When a Sb_Te center in HgZnSeTe (space group P3m1) (1 of 9 replaced) is calculated with DFT (PBEsol), the lattice constant a is 4.252 Å, the lattice constant c is 7.202 Å, the mean distance from the doped site to its 4 nearest neighbours is 2.665 Å and the change in volume per atom is -0.529 %.

Measurements on Be2Fe (P63/mmc) find a volume of 8.84 Å³/atom (diffraction). When C14 Be₂Fe is calculated with DFT (PBEsol), the volume is 8.3 Å³ per atom.

We ran DFT (PBE) on a 2D form of SnSTe and found that its density of states within about 0.4 eV of the Fermi level is 0.405 states/eV per atom.

When the (11-20) surface of InAlPSb (space group P3m1) (6.4 Å film) is calculated with DFT (PBE), the electron affinity is 4.59 eV.

We ran DFT (PBE) on a (010)-oriented Ni₂GaAs surface (space group Pmc2₁) (5.8 Å slab) and found that its surface energy is 1.25 J/m².

Measurements on HfO2 (phase not stated) find an electron affinity of 2.7 eV. When a (100)-oriented rutile HfO₂ surface (12.1 Å slab) is calculated with HSE06@PBE, the electron affinity is 3.10 eV.

When a Na_As× center in NaMnAs (space group P4/nmm) (24-atom simulation cell, with respect to the elemental phases) is calculated with DFT (PBEsol), the defect formation energy is 4.07 eV.

When a (001)-oriented diamond cubic Sn surface (slab thickness 5.0 Å, H-passivated) is calculated with DFT-LDA, the electron affinity is 4.11 eV.